{"compound": "zinc-blende InP", "space_group": "F-43m", "system": "on the r2SCAN+rVV10 structure", "method": "r²SCAN+rVV10 with independent particles and HSE06's gap, where absorption reaches 1 per μm", "calculated optical gap [eV]": 1.46, "observed": "band gap 1.35 eV (300 K)"}
{"compound": "BiAgP2Se6", "space_group": "No. 148", "system": "lattice parameters and atomic positions from r2SCAN+rVV10", "method": "r²SCAN+rVV10 with independent particles and HSE06's gap, where absorption reaches 1 per μm", "calculated optical gap [eV]": 2.23, "observed": "band gap 1.4 eV (powder, 295 K, diffuse reflectance)"}
{"compound": "orthorhombic LaScO3", "space_group": "Pnma", "system": "on the r2SCAN structure", "method": "G0W0 and the Bethe-Salpeter equation, for the lowest exciton, which may be dark or indirect", "calculated optical gap [eV]": 6.53, "observed": "band gap 6.0 eV (onset of optical conductivity)"}
{"compound": "chalcopyrite AlAgTe2", "system": "lattice parameters and atomic positions from r2SCAN+rVV10", "method": "G0W0 and the Wannier-Mott model, for the lowest exciton, which may be dark or indirect", "remark": "with the binding by the Wannier–Mott model", "calculated optical gap [eV]": 2.29, "observed": "band gap 2.3 eV"}
{"compound": "CaO", "system": "structure from r2SCAN relaxation", "method": "G0W0 and the Bethe-Salpeter equation, for the lowest exciton, which may be dark or indirect", "remark": "estimated for the indirect exciton, with the direct one at 6.37 eV", "calculated optical gap [eV]": 5.92, "observed": "band gap 6.9 eV (direct, optical)"}
{"compound": "Sr2V3O18Se5", "space_group": "No. 62", "system": "lattice parameters and atomic positions from r2SCAN+U", "method": "r²SCAN+U with independent particles and HSE06's gap, where absorption reaches 1 per μm", "calculated optical gap [eV]": 4.02}
{"compound": "cooperite (PtS)", "system": "structure from r2SCAN relaxation", "method": "G0W0 and the Wannier-Mott model, for the lowest exciton, which may be dark or indirect", "remark": "with the binding by the Wannier–Mott model", "calculated optical gap [eV]": 1.41, "observed": "band gap 0.64 eV (tetragonal, B17, polycrystal, thermal gap, p-type)"}
{"compound": "TiS3", "space_group": "No. 11", "system": "lattice parameters and atomic positions from r2SCAN+rVV10", "method": "r²SCAN+rVV10 with independent particles and HSE06's gap, where absorption reaches 1 per μm", "calculated optical gap [eV]": 1.63, "observed": "band gap 1.07 eV (optical absorption)"}